Computed values

| Crystal | Space group | System | Method | Result | measured |
|---|---|---|---|---|---|
| In7AlP8 | F-43m | - | r²SCAN+rVV10 | ΔE<sub>f</sub> -0.39 eV/atom | - |
| HfCoGe | Pnma, orthorhombic | - | r2SCAN meta-GGA | ΔE<sub>f</sub> -0.63 eV/atom | - |
| CoSnTe | Pbca, orthorhombic | - | r2SCAN meta-GGA | magnetic moment 0.00 μ_B/atom | - |
| K2MgSiTe2Se2 | P-421m | - | r²SCAN+rVV10 | magnetic moment 0.00 μ_B/atom | - |
| (201)-oriented CaCu<sub>4</sub>Al surface | Cmmm, orthorhombic | - | r2SCAN meta-GGA | surface energy 1.32 J m⁻² | - |
| TeO<sub>2</sub> | Pbcn, orthorhombic | - | r²SCAN+rVV10 | surface energy weighted by Wulff facet area fractions 0.35 J m⁻²; area fraction of the dominant facet family in the Wulff shape 71 %; Wulff shape flatness 1.22; crystal elongation from the Wulff construction 1.78; sphericity of the equilibrium crystal shape 0.79; 5 nm particle formation energy -1.064 eV/atom | - |
| delafossite CuCoO<sub>2</sub> | - | - | r²SCAN+U | volume 9.8 Å³ per atom | volume 10.05 Å³/atom (diffraction) |
| Ti<sub>4</sub>Cd<sub>2</sub>Zn<sub>2</sub>B<sub>7</sub> | P-3m1, trigonal | - | r2SCAN meta-GGA | surface energy weighted by Wulff facet area fractions 0.71 J m⁻²; area fraction of the dominant facet family in the Wulff shape 80 %; Wulff shape flatness 8.26; crystal elongation from the Wulff construction 1 | - |
| HgBe<sub>2</sub>Te<sub>3</sub> | Pmn2<sub>1</sub>, orthorhombic | - | r²SCAN+rVV10 | rigidity modulus 29 GPa; Young's modulus 73 GPa | - |
| CaYGaGeO<sub>6</sub> | I4<sub>1</sub>/a, tetragonal | H interstitial | the study of a defect in HSE06 (on r²SCAN+rVV10's structures) | defect acceptor ionization energy E<sub>A</sub> − E<sub>V</sub> calculated with HSE06 4.44 eV; deepest defect level from the nearest band edge (HSE06) 0.72 eV; HSE06 donor level of H<sub>i</sub> below the conduction band minimum 0.72 eV | - |
| CsAl6O2N5 | I-42m | - | r²SCAN+rVV10 | theoretical density 3.64 g/cm^3; crystal binding energy relative to isolated atoms 5.68 eV/atom | - |
| L12 CoNi3 | Pm-3m | - | r2SCAN meta-GGA | maximum local magnetic moment 2.08 Bohr magnetons; saturation magnetic polarisation J<sub>s</sub> 1.14 T; magnitude of the spin polarization at the Fermi level 80 %; energy by which FM order is favored over the best competing order 70 meV per magnetic atom | CoNi3 (Fm-3m): ordered moment 1.9 μB (for Co, neutron diffraction), saturation moment per atom 0.9 μB (extrapolated to 0 K and infinite field, magnetic induction) |